trigonal InGa₅P₅Sb in P3m1; LDA; lattice constant a: 3.930 angstrom; c-axis lattice parameter: 19.51 angstrom; density: 4.708 g/cm3; mean NN distance: 2.375 angstrom
YAlN2 in R3m; PBE; elastic constant C13: 82.10 GPa; elastic constant C33: 296.1 GPa; elastic constant C44: 2.10 GPa; Poisson's ratio from the Hill-averaged bulk and shear moduli: 0.416
tetragonal SrZrO₃, -0.8% uniaxial strain along [001]; MACE-MPA-0 (machine-learned potential); E_strain: 0.836 meV per atom; applied uniaxial stress (σ > 0 for tension): -2.345 GPa
BaMgC2O6 in R-3m, +0.75% biaxial strain in the (10-10) plane; PBE+D3; electron effective mass: 0.97 m_0
monoclinic ordered HgSe₀.₂Te₀.₈ in Cm, +0.5% biaxial strain in the (001) plane; Stillinger-Weber (force field); mean atomic volume: 33 Å^3/atom
AlVTe4 in P-6m2; PBE+D3(BJ); lattice constant a: 3.646 angstrom; c-axis lattice parameter: 13.04 angstrom; density: 6.507 g/cm3; mean NN distance: 2.740 angstrom
In2PAs in P3m1, +2% biaxial strain in the (0001) plane; r2SCAN; strain perpendicular to the (0001) plane: -1.130 %
tetragonal BaPd₂P₂ in P4/mmm; r2SCAN; mean atomic volume: 21 Å^3/atom
monoclinic Au₃Ag₂Sn in C2/m, -1.2% biaxial strain in the (001) plane; PBEsol; lattice constant a: 8.887 angstrom; b lattice parameter: 4.815 angstrom; c-axis lattice parameter: 5.763 angstrom; density: 14.51 g/cm3; mean NN distance: 2.813 angstrom; shortest bond length from Au to its first coordination sphere: 2.808 angstrom
rhombohedral InCu₃O₂ in R3̄m; PW91; computed band-gap energy: 0.0 eV
2H-NbSe₂, +0.5% biaxial strain in the (0001) plane; optB88-vdW; average DOS within approximately ±0.2 eV of the Fermi level: 0.933 states/eV per atom
monoclinic SnGe₂Si₃N₈ in Pm, +2.4% biaxial strain in the (010) plane; PET-MAD-S 1.6 (machine-learned potential); E_strain: 16.77 meV per atom; ⟨σ_∥⟩ (tension positive): 9.275 GPa
In5GaP6 in Pm; PBE; average distance from the P site to its 4 nearest neighbors: 2.547 angstrom
tetragonal TiFe₂Pd in P4mm; MACE-MPA-0 (machine-learned potential); mean atomic volume: 14 Å^3/atom
trigonal Al₃PAs₂ in P3m1; r²SCAN+D3(BJ); harmonic mean of the directional hole effective masses: 0.294 m_0
GaAl5Sb6 in Pmm2; PBE0; computed minimum direct energy gap: 2.397 eV
21R-SiC, +1.6% biaxial strain in the (0001) plane, other dimensions held; PBE; computed minimum direct energy gap: 2.925 eV; vs experiment: unstrained SiC (3C, F-43m): smallest direct gap 6.0 eV (298 K)
orthorhombic Rb₂MnTe₂ in Ibam; PBE; computed band-gap energy: 1.1 eV
monoclinic SnSi₁₁ in Cm; PET-MAD-S 1.6 (machine-learned potential); mean atomic volume: 21 Å^3/atom
cubic perovskite BaZrO₃; r2SCAN; Voigt–Reuss–Hill shear modulus: 100.9 GPa; VRH Young's modulus: 251.2 GPa; elastic constant C12: 84.91 GPa; elastic constant C44: 90.79 GPa; transverse elastic wave velocity in the polycrystal: 4.044 km/s; vs experiment: shear modulus 97.2 GPa (polycrystal, 96% dense, 298 K), Young's modulus 240.5 GPa (polycrystal, 96% dense, 298 K)
rutile SnO₂ in P4₂/mnm, -3% uniaxial strain along [001], other dimensions held; rigid-ion Morse (force field); lowest q = 0 optical phonon frequency ν_opt (minus sign if imaginary): 157.8 cm⁻¹
orthorhombic ordered GaTe₀.₇₅S₀.₂₅ in Cmmm; PET-OMAD-S (machine-learned potential); heat of formation: -0.3 eV per atom
ZrSn2GeSi2N8 in Pm, -4.5% uniaxial strain along [001]; HSE06; computed band-gap energy: 2.7 eV
tetragonal SnPbSi₁₄ in P4̄2m, on the lattice of SnGeSi14; HSE06; computed minimum direct energy gap: 0.345 eV
YNiO3 in R-3c, on the lattice of LaNiO3; PBEsol; mean NN distance: 2.012 angstrom; average distance from the Y site to its 9 nearest neighbors: 2.548 angstrom
monoclinic MoSn₂S₆ in C2/m; LDA; average DOS within approximately ±0.2 eV of the Fermi level: 0.539 states/eV per atom; maximum spin magnetic moment on a single atom: 0.000 μB
SnGe in P63mc; SevenNet-0 (machine-learned potential); Voigt–Reuss–Hill shear modulus: 11.97 GPa; VRH Young's modulus: 32.71 GPa; elastic constant C11: 57.15 GPa; elastic constant C12: 32.55 GPa; elastic constant C13: 32.90 GPa; elastic constant C33: 58.01 GPa
monoclinic Ge₂Bi₂Te₅ in Cm; PBE; density: 6.564 g/cm3; mean NN distance: 2.881 angstrom; lattice constant a: 13.85 angstrom; b lattice parameter: 6.209 angstrom; c-axis lattice parameter: 9.780 angstrom; conventional unit cell angle β: 133.7 °; vs experiment: Ge2Bi2Te5 (trigonal, P-3m1): density 7.28 g/cm³ (87 K, calculated from lattice parameters)
NiCO3 in R-3c; LDA (remark: doubtful); electron effective mass: 6.01 m_0
willemite-II Si₃N₄, +1.6% uniaxial strain along [001]; HSE06@PBE; computed minimum direct energy gap: 5.638 eV; vs experiment: unstrained Si3N4 (cubic spinel, Fd-3m): band gap 4.8 eV (powder, soft X-ray absorption and emission spectroscopy)
orthorhombic Ba₂ScNbO₆ in Pmm2; PBEsol (remark: doubtful); harmonic mean of the directional hole effective masses: 1.641 m_0
orthorhombic GeSi₂ in Imma, at 6 GPa; LDA (remark: without LO-TO splitting); ω_max(Γ): 539 cm⁻¹